Simulation summary

Compound & Space group & Case & measured & Functional & Remark & Result \\
\hline
As$_2$Cu$_3$K$_3$ & #166 & - & - & LDA & - & electron band mass 0.29 m0 \\
CaCdO$_8$S$_2$ & #38 & [100] axis strained uniaxially by +1.2% & - & PBEsol & - & V/N 12.5 Å³ per atom \\
Li$_2$Sn & #225 & - & - & vdW-DF-C09 & - & V/N 23.4 Å³ per atom \\
δ-B$_2$H$_8$Mg & - & biaxially strained by -1% in the (100) plane & - & PBEsol & - & V/N 8.3 Å³ per atom \\
Ge$_2$Ni$_2$Pd$_3$SiV & #6 & - & - & PBE & - & average DOS within approximately ±0.2 eV of the Fermi level 0.650 states/eV per atom; spin polarization near the Fermi level -18.02 %; max. atomic spin moment m$_s$ 0.998 μ_B \\
MgZnNBr & R3m & at 1 GPa & - & HSE06@PBE & - & computed band-gap energy 2.50 eV \\
zinc-blende SZn & - & - & volume = 20.51 Å³/atom (diffraction) & PBEsol & - & V/N 19.2 Å³ per atom \\
t-BaF$_4$Sn & - & - & a = 4.344, c = 11.232 Å (tetragonal, powder, precipitated and leached in water, crystallites about 14 by 46 nm, X-ray diffraction), density = 5.15 g/cm³ (tetragonal, X-ray density) & PBE+D3(BJ) & - & a 4.403 Å; unit-cell parameter c 10.87 Å; D$_{calc}$ 5.232 g/cc; average nearest-neighbor distance ⟨d$_{NN}$⟩ 2.343 Å; d$_{min}$(F–first shell) 2.096 Å; distance from fluorine to the furthest atom in its first coordination sphere 2.640 Å \\
LiIrGa2 & Fm-3m & - & - & PBEsol & without LO-TO splitting & highest Γ-point phonon frequency 384 cm⁻¹ \\
corundum-type O$_3$Tl$_2$ & - & - & O3Tl2 (Ia-3): bulk modulus = 147 GPa (powder, equation of state) & LDA & - & compression modulus 130 GPa \\
ordered Hg$_{0.5}$Zn$_{0.5}$S & #8 & [010] axis strained uniaxially by +1.5% & - & MACE-MPA-0+D3(BJ) (machine-learned potential) & - & V/N 22.6 Å³ per atom \\
AgCu$_7$O$_4$ & #12 & +4.5% (001) biaxial strain, out-of-plane dimension fixed & - & PBE & - & electron band mass 1.61 m0 \\
PtS$_6$TiZr & - & atomically thin sheet & - & PBE & - & electron band mass 1.37 m0 \\
B3 AlP & - & [001] axis strained uniaxially by +1.5% & unstrained AlP (cubic, F-43m): density = 2.4 g/cm³ (300 K) & LDA & - & D$_{calc}$ 2.376 g/cc; average nearest-neighbor distance ⟨d$_{NN}$⟩ 2.361 Å; d$_{min}$(Al–first shell) 2.361 Å; distance from aluminum to the furthest atom in its first coordination sphere 2.361 Å; average Poisson strain -0.503 % \\
AlGa$_3$In$_2$Sb$_6$ & #25 & biaxially strained by +1.2% in the (100) plane & - & PBEsol & - & V/N 31.1 Å³ per atom \\
LiMnPO4 & Fdd2 & - & - & PBE+U & not the ground state & total magnetic moment per atom 0.71 μ_B/atom \\
O$_5$WZr & #31 & +3.6% (010) biaxial strain, out-of-plane dimension fixed & - & PBEsol & - & average nearest-neighbor distance ⟨d$_{NN}$⟩ 1.916 Å; d$_{min}$(O–first shell) 1.778 Å; distance from oxygen to the furthest atom in its first coordination sphere 2.114 Å \\
Mo$_3$Ru$_4$ & #166 & lattice fixed to that of Ru$_4$Co$_3$ & - & LDA & - & computed band-gap energy 0.00 eV \\
CoCu$_3$ & #47 & - & - & PBEsol & - & a 2.454 Å; lattice parameter b 3.599 Å; unit-cell parameter c 5.032 Å; D$_{calc}$ 9.324 g/cc; average nearest-neighbor distance ⟨d$_{NN}$⟩ 2.454 Å; d$_{min}$(Cu–first shell) 2.454 Å \\
Se$_5$TaV & #107 & - & - & r2SCAN & - & average DOS within approximately ±0.2 eV of the Fermi level 0.634 states/eV per atom \\
MoReS$_8$W$_2$ & #187 & - & - & PBE+D3(BJ) & - & V/N 17.3 Å³ per atom \\
wurtzite GaN & P63mc & +3.6% biaxial strain in the (0001) plane, other dimensions held & - & PBE & - & total energy per atom referenced to zero strain 37.28 meV per atom; average in-plane normal stress (+ tensile, − compressive) 13.09 GPa \\
CeCo4Si4Y & C2/m & under biaxial strain of +2% in the (001) plane & - & PBE & doubtful & average DOS within approximately ±0.2 eV of the Fermi level 0.766 states/eV per atom \\
wurtzite TeZn & #186 & - & TeZn (F-43m): formation enthalpy = -28.1 kcal/mol (298 K) & PET-OMat-S (machine-learned potential) & - & ΔE$_f$ -0.47 eV/atom \\